DFT results

Calculations on Zr5Te6 (#164) with r2SCAN+rVV10 (remark: without LO-TO splitting) yield a highest phonon wavenumber at q = 0 (without LO–TO splitting) of 221 cm^-1.
With DFT (r2SCAN), we obtain for ZrNiP2 (#129) (remark: without LO-TO splitting) a highest phonon wavenumber at q = 0 (without LO–TO splitting) of 355 cm^-1.
Calculations on MnVO4 (#63) with r2SCAN+U (remark: has imaginary modes; without LO-TO splitting) yield a highest phonon wavenumber at q = 0 (without LO–TO splitting) of 906 cm^-1.
With r2SCAN+rVV10, we obtain for Mg2TeS (#160) (remark: without LO-TO splitting) a highest phonon wavenumber at q = 0 (without LO–TO splitting) of 351 cm^-1.
Calculations on CaCr2F12 (#2) with r2SCAN+U+rVV10 (remark: without LO-TO splitting) yield a highest phonon wavenumber at q = 0 (without LO–TO splitting) of 769 cm^-1.
With r2SCAN+rVV10, we obtain for BaAl2Se4 (#66) (remark: without LO-TO splitting) a highest phonon wavenumber at q = 0 (without LO–TO splitting) of 437 cm^-1.
With DFT (r2SCAN), we obtain for La2ZnTiO6 (R-3) (remark: has imaginary modes; without LO-TO splitting) a highest phonon wavenumber at q = 0 (without LO–TO splitting) of 721 cm^-1.
Calculations on Cs2AgCl3 (#62) with r2SCAN+rVV10 (remark: without LO-TO splitting) yield a highest phonon wavenumber at q = 0 (without LO–TO splitting) of 208 cm^-1.
With DFT (r2SCAN), we obtain for CaCuP4O12 (C2/c) (remark: without LO-TO splitting) a highest phonon wavenumber at q = 0 (without LO–TO splitting) of 1307 cm^-1.
With DFT (r2SCAN), we obtain for PdSi4P4 (#1) (remark: without LO-TO splitting) a highest phonon wavenumber at q = 0 (without LO–TO splitting) of 501 cm^-1.
Calculations on C4H14N2O10Te2V2 (#2) with r2SCAN+U+rVV10 (remark: without LO-TO splitting) yield a highest phonon wavenumber at q = 0 (without LO–TO splitting) of 3361 cm^-1.
With r2SCAN+rVV10, we obtain for Ag3CuI4 (#121) (remark: without LO-TO splitting) a highest phonon wavenumber at q = 0 (without LO–TO splitting) of 141 cm^-1.
With r2SCAN+U, we obtain for Ba2BiFeO6 (#225) (remark: without LO-TO splitting) a highest phonon wavenumber at q = 0 (without LO–TO splitting) of 619 cm^-1.
Calculations on Sr2OsH6 (#225) with DFT (r2SCAN) (remark: without LO-TO splitting) yield a highest phonon wavenumber at q = 0 (without LO–TO splitting) of 1909 cm^-1.
Calculations on C8H4CuN4NiS4 (P42/mmc) with r2SCAN+rVV10 (remark: without LO-TO splitting) yield a highest phonon wavenumber at q = 0 (without LO–TO splitting) of 3227 cm^-1.
Calculations on Sc2Ir (Fd-3m) with DFT (r2SCAN) (remark: without LO-TO splitting) yield a highest phonon wavenumber at q = 0 (without LO–TO splitting) of 292 cm^-1.
With r2SCAN+rVV10, we obtain for CuV2F12 (#2) (remark: without LO-TO splitting) a highest phonon wavenumber at q = 0 (without LO–TO splitting) of 796 cm^-1.
Calculations on CdCo(AsO4)(OH) (Pnma) with r2SCAN+U (remark: without LO-TO splitting) yield a highest phonon wavenumber at q = 0 (without LO–TO splitting) of 3417 cm^-1.
With r2SCAN+U, we obtain for CuNiF4 (#14) (remark: without LO-TO splitting) a highest phonon wavenumber at q = 0 (without LO–TO splitting) of 547 cm^-1.
With DFT (r2SCAN), we obtain for Bi(SO3)F (#11) (remark: without LO-TO splitting) a highest phonon wavenumber at q = 0 (without LO–TO splitting) of 964 cm^-1.
Calculations on NiGa5 (#140) with DFT (r2SCAN) (remark: without LO-TO splitting) yield a highest phonon wavenumber at q = 0 (without LO–TO splitting) of 271 cm^-1.
Calculations on NiGe3P4 (#121) with DFT (r2SCAN) (remark: without LO-TO splitting) yield a highest phonon wavenumber at q = 0 (without LO–TO splitting) of 394 cm^-1.
With DFT (r2SCAN), we obtain for InAlTeO6 (#163) (remark: without LO-TO splitting) a highest phonon wavenumber at q = 0 (without LO–TO splitting) of 785 cm^-1.
Calculations on ScPoBr (#59) with r2SCAN+rVV10 (remark: without LO-TO splitting) yield a highest phonon wavenumber at q = 0 (without LO–TO splitting) of 251 cm^-1.
With DFT (r2SCAN), we obtain for K3ReO2(CN)4 (P-1) (remark: without LO-TO splitting) a highest phonon wavenumber at q = 0 (without LO–TO splitting) of 2193 cm^-1.
Calculations on CuGaSe2 (P3m1) with DFT (r2SCAN) (remark: without LO-TO splitting) yield a highest phonon wavenumber at q = 0 (without LO–TO splitting) of 277 cm^-1. As measured, CuGaSe2 (I-42d) has a highest zone-centre phonon of 257 cm⁻¹ (polarised infrared reflectivity).
With DFT (r2SCAN), we obtain for Cu2IrO5 (#15) (remark: without LO-TO splitting) a highest phonon wavenumber at q = 0 (without LO–TO splitting) of 695 cm^-1.
With r2SCAN+U, we obtain for Ca2Mn2O7 (#2) (remark: without LO-TO splitting) a highest phonon wavenumber at q = 0 (without LO–TO splitting) of 901 cm^-1.
With DFT (r2SCAN), we obtain for Lu6IrO12 (R-3) (remark: without LO-TO splitting) a highest phonon wavenumber at q = 0 (without LO–TO splitting) of 714 cm^-1.
With DFT (r2SCAN), we obtain for Ag3Mg2RuO6 (#12) (remark: has imaginary modes; without LO-TO splitting) a highest phonon wavenumber at q = 0 (without LO–TO splitting) of 609 cm^-1.
With r2SCAN+U, we obtain for KBaMnO4 (Pnma) (remark: without LO-TO splitting) a highest phonon wavenumber at q = 0 (without LO–TO splitting) of 858 cm^-1.
Calculations on K11LiMn4O16 (#121) with r2SCAN+U (remark: has imaginary modes; without LO-TO splitting) yield a highest phonon wavenumber at q = 0 (without LO–TO splitting) of 864 cm^-1.